Simulation summary

With GGA-PBE, we obtain for α-Hg$_3$S$_2$Cl$_2$ a lowest zone-center optical phonon frequency (negative if imaginary) of 17.89 1/cm.
Calculations on Cd2HgTe3 in I-4m2 with GGA-PBEsol yield a lowest zone-center optical phonon frequency (negative if imaginary) of 25.77 1/cm.
With GGA-PBE, we obtain for Si2N2O in Cmc21 (-1% uniaxial strain along [001]) a lowest zone-center optical phonon frequency (negative if imaginary) of 181.2 1/cm, a direction-averaged optical dielectric constant of 3.365 and a directionally averaged long-wavelength refractive index of 1.834. In experiments on unstrained Si2N2O (Cmc21), the refractive index is 1.74 (at 589 nm, least principal value).
With GGA-PBE, we obtain for AlCNi$_3$ in Pm$\bar{3}$m (on the lattice of MgCNi3) a lowest zone-center optical phonon frequency (negative if imaginary) of 95.78 1/cm.
With MACE-MPA-0 (machine-learned potential), we obtain for Ba$_3$CaAs$_2$O in P4/mmm a lowest zone-center optical phonon frequency (negative if imaginary) of -103.5 1/cm.
Calculations on BaLa$_2$Zr in P$\bar{6}$m2 with PET-OMat-S (machine-learned potential) yield a lowest zone-center optical phonon frequency (negative if imaginary) of 24.71 1/cm.
With GGA-PBEsol, we obtain for ordered AlP$_{0.75}$As$_{0.25}$ in Amm2 a lowest zone-center optical phonon frequency (negative if imaginary) of 81.65 1/cm, a direction-averaged optical dielectric constant of 8.621 and a directionally averaged long-wavelength refractive index of 2.936.
Calculations on NbN in P63mc with PET-OMAD-S (machine-learned potential) yield a lowest zone-center optical phonon frequency (negative if imaginary) of 111.8 1/cm.